[DFT (PBEsol)] Fe2Pd3Ni3 (Pm), under biaxial strain of -1.5% in the (001) plane: density of states within about 0.2 eV of the Fermi level = 1.022 states/eV per atom, spin polarisation near the Fermi level = -60.25 %, largest spin moment on one atom = 2.719 μB, energy relative to the unstrained cell = 7.035 meV/atom, mean in-plane stress, positive in tension = -6.084 GPa
[DFT (PBEsol)] MgPtNiIn (F-43m): density of states within about 0.2 eV of the Fermi level = 0.511 states/eV per atom, mean Fermi velocity = 6.677 10⁵ m/s, elastic constant C11 = 133.5 GPa, elastic constant C12 = 139.0 GPa, elastic constant C44 = 78.73 GPa, shear modulus (Hill average) = 29.25 GPa
[r2SCAN meta-GGA] Pd2In3 (P-3m1), under biaxial strain of -3% in the (10-10) plane: density of states within about 0.2 eV of the Fermi level = 0.269 states/eV per atom, mean in-plane stress, positive in tension = -5.723 GPa
[r2SCAN meta-GGA] Ba2PtNi3 (R-3m), ε = +2% along [0001], all other strain components zero: density of states within about 0.2 eV of the Fermi level = 0.496 states/eV per atom, energy relative to the unstrained cell = 2.874 meV/atom, uniaxial stress, positive in tension = 2.307 GPa
[MS-PBEl] YRuIr (Imma) (remark: doubtful: the average over energy may be far from the value at the Fermi level itself, and can even change the other way): density of states within about 0.2 eV of the Fermi level = 0.927 states/eV per atom
[DFT (PBEsol)] HfZrTi2Fe2Ru2 (P-4m2): density of states within about 0.2 eV of the Fermi level = 0.307 states/eV per atom, shear modulus (Hill average) = 89.28 GPa, Young's modulus (Hill average) = 233.7 GPa, elastic constant C11 = 315.2 GPa, elastic constant C12 = 179.1 GPa, elastic constant C13 = 116.3 GPa
[optB88-vdW] Fe3CoSi4 (R3), under biaxial strain of +3.6% in the (0001) plane: density of states within about 0.2 eV of the Fermi level = 0.803 states/eV per atom, spin polarisation near the Fermi level = -11.93 %, largest spin moment on one atom = 0.796 μB
[r2SCAN meta-GGA] V3WFe2 (P4/mmm), cell parameters taken from Ta3WFe2 (remark: doubtful): density of states within about 0.2 eV of the Fermi level = 0.645 states/eV per atom, spin polarisation near the Fermi level = 27.01 %, largest spin moment on one atom = 2.845 μB
[WC] TiCrAs2 (Pmc2_1): density of states within about 0.2 eV of the Fermi level = 0.701 states/eV per atom, spin polarisation near the Fermi level = -3.39 %, largest spin moment on one atom = 2.292 μB
[DFT (PBEsol)] Ta5Mn4Co (P4/mmm), at 16 GPa: density of states within about 0.2 eV of the Fermi level = 0.445 states/eV per atom, spin polarisation near the Fermi level = 13.71 %, largest spin moment on one atom = 0.985 μB
[DFT (PBEsol)] Ti4CuAl (P4/mmm), under biaxial strain of -0.75% in the (110) plane: density of states within about 0.2 eV of the Fermi level = 0.917 states/eV per atom, energy relative to the unstrained cell = 1.061 meV/atom, mean in-plane stress, positive in tension = -1.225 GPa
[DFT (PBEsol)] Rb3ReH6 (Fm-3m), cell parameters taken from Cs3ReH6: density of states within about 0.2 eV of the Fermi level = 0.655 states/eV per atom, spin polarisation near the Fermi level = -100 %, largest spin moment on one atom = 0.726 μB
[DFT-LDA] CuAuNiSn2 (P3m1): density of states within about 0.2 eV of the Fermi level = 0.338 states/eV per atom
[MS0] TiAu3 (Pmmn): density of states within about 0.2 eV of the Fermi level = 0.572 states/eV per atom
[r2SCAN meta-GGA] Mn2Ir2Co2GaSi (P-4m2): density of states within about 0.2 eV of the Fermi level = 0.344 states/eV per atom, spin polarisation near the Fermi level = 67.88 %, largest spin moment on one atom = 3.520 μB, orbital moment of the most magnetic element = 0.061 μB
[SCAN+rVV10] HoAl2 (Fd-3m) (remark: not the ground state): density of states within about 0.2 eV of the Fermi level = 2.232 states/eV per atom, spin polarisation near the Fermi level = -72.70 %, largest spin moment on one atom = 3.646 μB [experiment: ordered moment 8.6 μB (for Ho, polarized neutron diffraction)]
[HSEsol] body-centered cubic tungsten, ε = -1.5% along [110], all other strain components zero: density of states within about 0.2 eV of the Fermi level = 0.292 states/eV per atom, mean Fermi velocity = 10.22 10⁵ m/s
[DFT (PBEsol)] ZrRhAl5 (P4/mmm), under biaxial strain of -0.8% in the (100) plane: density of states within about 0.2 eV of the Fermi level = 0.327 states/eV per atom, energy relative to the unstrained cell = 2.007 meV/atom, mean in-plane stress, positive in tension = -2.293 GPa
[r2SCAN meta-GGA] ordered Hf0.5Ti0.5Au (C2/m): density of states within about 0.2 eV of the Fermi level = 0.482 states/eV per atom, spin polarisation near the Fermi level = 16.71 %, largest spin moment on one atom = 1.221 μB
[HSE06 hybrid DFT] Mo2W5 (R-3m): density of states within about 0.2 eV of the Fermi level = 0.368 states/eV per atom, shear modulus (Hill average) = 173.2 GPa, Young's modulus (Hill average) = 440.8 GPa, elastic constant C11 = 544.5 GPa, elastic constant C12 = 203.2 GPa, elastic constant C13 = 217.9 GPa
[MS2] MgGaB4 (Immm): density of states within about 0.2 eV of the Fermi level = 0.144 states/eV per atom
[DFT-LDA] Bi (Im-3m): density of states within about 0.2 eV of the Fermi level = 0.632 states/eV per atom, mean Fermi velocity = 13.88 10⁵ m/s
[SCAN] CoNiAl2 (Fm-3m), on the lattice of NiAgAl2: density of states within about 0.2 eV of the Fermi level = 0.256 states/eV per atom, mean Fermi velocity = 8.016 10⁵ m/s, spin polarisation near the Fermi level = 19.33 %, largest spin moment on one atom = 1.417 μB
[DFT-LDA] hexagonal C40 titanium disilicide, external pressure of 3 GPa: density of states within about 0.2 eV of the Fermi level = 0.391 states/eV per atom
[PBEsol+U] Mo2IrO6 (P-3m1) (remark: not the ground state): density of states within about 0.2 eV of the Fermi level = 0.150 states/eV per atom, spin polarisation near the Fermi level = -7.32 %, largest spin moment on one atom = 1.883 μB
[mBEEF] CaRhFeAsP (Imm2), shear strain of +1.5% between the [010] and [001] directions: density of states within about 0.2 eV of the Fermi level = 0.378 states/eV per atom, energy relative to the unstrained cell = 0.388 meV/atom, shear stress = 0.514 GPa
[r2SCAN meta-GGA] VRu2MoN4 (P-3m1): density of states within about 0.2 eV of the Fermi level = 0.798 states/eV per atom
[DFT (PBEsol)] Sc4RhPd2Ga (R-3m): density of states within about 0.2 eV of the Fermi level = 0.572 states/eV per atom
[SG4] La2Sc2In2O (I4/mmm) (remark: doubtful: the average over energy may be far from the value at the Fermi level itself, and can even change the other way): density of states within about 0.2 eV of the Fermi level = 0.656 states/eV per atom
[AM05] Au4Zn2Al (I4/mmm), +2.4% (001) biaxial strain, out-of-plane dimension fixed (remark: doubtful: it relaxed to a cell whose proportions differ from the given one's by over 8%): density of states within about 0.2 eV of the Fermi level = 0.304 states/eV per atom, energy relative to the unstrained cell = 15.98 meV/atom, mean in-plane stress, positive in tension = 6.032 GPa
[revTPSS] Ni3Al2 (P4/mbm), external pressure of 6 GPa: density of states within about 0.2 eV of the Fermi level = 0.539 states/eV per atom
[DFT-LDA] MgCoPI (Pmm2): density of states within about 0.2 eV of the Fermi level = 0.788 states/eV per atom, mean Fermi velocity = 2.260 10⁵ m/s, spin polarisation near the Fermi level = -49.75 %, largest spin moment on one atom = 1.587 μB